First-principles data

| compound | symmetry | theory | remark | magnetization M [Bohr magnetons per atom] | measured |
|---|---|---|---|---|---|
| CsK3Mg4F12 | Cmcm | r2SCAN+rVV10 | - | 0.00 | - |
| Mn3Al2Te6 | P-31c | DFT-r2SCAN | the magnetic order is undecided | 1.18 | - |
| MgZn2BeTe4 | I-42m | r2SCAN+rVV10 | - | 0.00 | - |
| Hf2TiO6 | P21/c | r2SCAN+U | - | 0.00 | - |
| NaTi9Ta4NS25 | P1 | DFT-r2SCAN | - | 0.00 | - |
| GeSi9 | P-4 | DFT-r2SCAN | - | 0.00 | - |
| InGa3Ge2S2 | Pc | DFT-r2SCAN | - | 0.00 | - |
| O3-type NaFeO2 | - | PBE0 | - | 1.25 | saturation moment per atom 1.25 μB (in a saturating field, pulsed-field magnetization to 25 T) |
| Ni16Ag3Cd3As7 | R3m | DFT-r2SCAN | - | 0.00 | - |
| GaC5NH5I3 | P-1 | r2SCAN+rVV10 | - | 0.00 | - |
| ScH2I | Pcca | DFT-r2SCAN | - | 0.00 | - |
| Ta4RePt2 | I4/mmm | DFT-r2SCAN | - | 0.00 | - |
| TaSbO4F2 | P-3m1 | DFT-r2SCAN | - | 0.00 | - |
| Ir12Zn7Al4Si | P-3m1 | DFT-r2SCAN | - | 0.00 | - |
| Sr3SbBr3 | I4132 | r2SCAN+rVV10 | - | 0.00 | - |
| Ca3Cu4Si2 | Cmmm | DFT-PBEsol | - | 0.00 | - |
| FeInV2O8 | C2/m | r2SCAN+U | - | 0.00 | - |
| TlHf3V8O24 | P1 | DFT-HSE06 | - | 0.14 | - |
| CaAl2O4 | P63 | DFT-r2SCAN | - | 0.00 | - |
| V6ReTc | I4/mmm | DFT-r2SCAN | - | 0.00 | - |
| Sb(SeO3)F3 | P-1 | vdW-DF-cx | - | 0.00 | - |
| LaO(NO3) | P-62m | DFT-r2SCAN | - | 0.00 | - |
| TaPt3 | P63/mmc | DFT-r2SCAN | - | 0.00 | - |
| Mo2NiPt | Pmma | DFT-r2SCAN | - | 0.00 | - |
| Hf3TiTe2 | P4mm | r2SCAN+D4 | - | 0.00 | - |
| Mg17OsS18 | P4/mmm | r2SCAN+rVV10 | - | 0.00 | - |
| KLa4AlTiTa4O20 | P-1 | DFT-r2SCAN | - | 0.00 | - |
| In8Ga16PN23 | Pm | DFT-HSE06 | - | 0.00 | - |
| Ba2LuSi2O2Se4F3 | P4/mmm | DFT-r2SCAN | - | 0.00 | - |
| Ni2Ga2Si | P3m1 | revTPSS | - | 0.00 | - |
| Ta3Pd4 | P4/mmm | DFT-r2SCAN | - | 0.00 | - |
| RbAu3Ga4 | P4/mmm | r2SCAN+rVV10 | - | 0.00 | - |